* EuRu2As2, film with its surfaces parallel to the (101) planes, about 8 Å thick: DFT-PBEsol length of lattice vector a 4.154 Å, lattice constant b 11.18 Å, mean nearest-neighbor separation 2.525 Å, thickness d from the bottommost to the topmost atom 6.771 Å
* HfSnGe2O8 in No. 12, N-on-O substitution (N_O) (next to 1 Ge, 1 Hf and 1 Sn), 1 in 24: DFT-HSE06 length of lattice vector a 9.238 Å, lattice constant b 6.099 Å, lattice constant c 4.620 Å, mean distance between the dopant and its 3 nearest neighbours 2.037 Å, volume change per atom 0.612 %
* Ti2TaCo8Al in No. 25: DFT-r2SCAN (remark: doubtful) length of lattice vector a 4.709 Å, lattice constant b 4.716 Å, lattice constant c 6.677 Å
* BaCaGe in No. 62, Na-on-Ca substitution (Na_Ca), 1 in 8: DFT-r2SCAN length of lattice vector a 8.567 Å, lattice constant b 5.009 Å, lattice constant c 9.296 Å, mean distance between the dopant and its 4 nearest neighbours 3.207 Å, volume change per atom -0.270 %
* PdAu4Ag4 in No. 139, Pt-on-Ag substitution (Pt_Ag), 1 in 12: DFT-r2SCAN length of lattice vector a 8.668 Å, lattice constant c 4.062 Å, mean distance between the dopant and its 12 nearest neighbours 2.880 Å, volume change per atom -0.565 %
* chalcopyrite CdGeAs2, Y-on-Cd substitution (Y_Cd), 1 in 10: DFT-r2SCAN length of lattice vector a 6.032 Å, lattice constant c 11.31 Å, mean distance between the dopant and its 4 nearest neighbours 2.786 Å, volume change per atom 1.791 %
* Pb6Se5Te in No. 47: DFT-r2SCAN length of lattice vector a 4.404 Å, lattice constant b 6.265 Å, lattice constant c 13.22 Å
* wolframite-type ScTaO4, Ga-on-Ta substitution (Ga_Ta), 1 in 4: DFT-HSE06 length of lattice vector a 4.769 Å, lattice constant b 5.700 Å, lattice constant c 5.125 Å, mean distance between the dopant and its 6 nearest neighbours 1.980 Å, volume change per atom -0.063 %
* InSnI3 in No. 63: DFT-PBEsol length of lattice vector a 4.512 Å, lattice constant b 14.69 Å, lattice constant c 11.51 Å
* TaNi2Cu in No. 59: DFT-r2SCAN length of lattice vector a 4.297 Å, lattice constant b 5.204 Å, lattice constant c 4.418 Å, density 12.16 g/cm³, mean nearest-neighbor separation 2.500 Å, average bond length from Ta to its 12 closest atoms 2.604 Å
* zinc-blende HgSe, Mn-on-Hg substitution (Mn_Hg), 1 in 16: DFT-r2SCAN length of lattice vector a 6.162 Å, mean distance between the dopant and its 4 nearest neighbours 2.543 Å, volume change per atom -1.018 %
* GdWO4Cl in No. 12, Te-on-Cl substitution (Te_Cl), 1 in 4: DFT-PBEsol length of lattice vector a 10.56 Å, lattice constant b 7.266 Å, lattice constant c 6.808 Å, mean distance between the dopant and its 2 nearest neighbours 3.158 Å, volume change per atom 0.883 %
* Cd2SnO4 in Pbam, Ca substituting for Sn, 1 in 4: DFT-r2SCAN length of lattice vector a 5.607 Å, lattice constant b 9.901 Å, lattice constant c 3.244 Å, mean distance between the dopant and its 6 nearest neighbours 2.294 Å, volume change per atom 1.406 %
* EuGe2-type BaSi2: DFT-r2SCAN length of lattice vector a 4.058 Å, lattice constant c 5.380 Å; vs experimental value: a = 4.061, c = 5.293 Å (polycrystal, powder XRD)
* Co3Pd, film with its surfaces parallel to the (0001) planes, about 8 Å thick: DFT-PBEsol length of lattice vector a 5.123 Å, mean nearest-neighbor separation 2.428 Å, thickness d from the bottommost to the topmost atom 6.190 Å
* TaFeRhZn in No. 216, W-on-Ta substitution (W_Ta), 1 in 8: DFT-r2SCAN length of lattice vector a 6.014 Å, mean distance between the dopant and its 8 nearest neighbours 2.572 Å, volume change per atom -0.331 %
* YRh4Ge2 in No. 136, Pt-on-Rh substitution (Pt_Rh), 1 in 16: DFT-r2SCAN length of lattice vector a 7.679 Å, lattice constant c 3.842 Å, mean distance between the dopant and its 9 nearest neighbours 2.699 Å, volume change per atom 0.369 %
* Sr2AuSb in No. 123: DFT-r2SCAN length of lattice vector a 5.532 Å, lattice constant c 4.000 Å
* HfZr3C4 in No. 166, P-on-C substitution (P_C) (next to 6 Zr), 1 in 16: DFT-r2SCAN length of lattice vector a 3.345 Å, lattice constant c 32.82 Å, mean distance between the dopant and its 6 nearest neighbours 2.482 Å, volume change per atom 2.522 %
* Cu2ZnGeTe4 in I-4, B substituting for Zn, 1 in 5: DFT-r2SCAN length of lattice vector a 5.997 Å, lattice constant c 11.94 Å, mean distance between the dopant and its 4 nearest neighbours 2.339 Å, volume change per atom -1.328 %
* Nb4IrPd3Si4 in No. 6, Ga-on-Si substitution (Ga_Si) (site 4 of 4), 1 in 8: DFT-r2SCAN length of lattice vector a 6.449 Å, lattice constant b 3.783 Å, lattice constant c 7.417 Å, mean distance between the dopant and its 9 nearest neighbours 2.623 Å, volume change per atom 0.611 %
* MgCd3Zn2O6 in No. 8, Ni-on-Zn substitution (Ni_Zn) (site 1 of 2), 1 in 4: DFT-r2SCAN length of lattice vector a 18.29 Å, lattice constant b 3.469 Å, lattice constant c 5.188 Å, mean distance between the dopant and its 4 nearest neighbours 1.965 Å, volume change per atom -0.687 %
* Cd4SSe2Te in Pma2, Bi substituting for Cd (next to 1 S, 1 Se and 2 Te), 1 in 16: DFT-r2SCAN length of lattice vector a 8.684 Å, lattice constant b 8.906 Å, lattice constant c 6.158 Å, mean distance between the dopant and its 4 nearest neighbours 2.964 Å, volume change per atom 1.257 %
* Y3PbC in No. 221: DFT-r2SCAN length of lattice vector a 4.908 Å, density 6.827 g/cm³, mean nearest-neighbor separation 2.657 Å, average bond length from Pb to its 12 closest atoms 3.470 Å